DFT results

Compound, Space group, Case, Theory, Remark, Result, experiment
TaMoN2, Pmma, -, LDA, -, calculated band gap 0.0 eV, -
TaCo, "Pm-3m, #221", -3% biaxial strain in the (001) plane, SOGGA, not the ground state, "mean in-plane stress, positive in tension 3.127 GPa", -
Y2Ir6B, "Fm-3m, #225", +1% biaxial strain in the (001) plane, r2SCAN, -, volume 16 Å³ per atom, -
TiPdSi2, "P4/mmm, #123", -1% biaxial strain in the (001) plane, PBEsol, -, volume 14 Å³ per atom, -
selenium dioxide, "P42/mbc, #135", -1.2% uniaxial strain along [100], PET-OMat-S+D3(BJ) (machine-learned potential), -, "energy relative to the unstrained cell 0.044 meV/atom; uniaxial stress, positive in tension -0.089 GPa", -
Pu2Pt2In, "P4/mbm, #127", -, PET-OMat-S (machine-learned potential), not the ground state, volume 23 Å³ per atom, -
Ru9Ni, "P-6m2, #187", "-3.6% biaxial strain in the (0001) plane, other dimensions held", vdW-DF3-opt1, -, calculated band gap 0.0 eV, -
CoNi3, "P-6m2, #187", +1.5% biaxial strain in the (0001) plane, PBEsol+SOC, -, "largest spin moment on one atom 1.714 μB; largest orbital moment on one atom, in size 0.075 μB", "unstrained CoNi3 (alloy, Fm-3m): ordered moment 1.9 μB (for Co, neutron diffuse scattering)"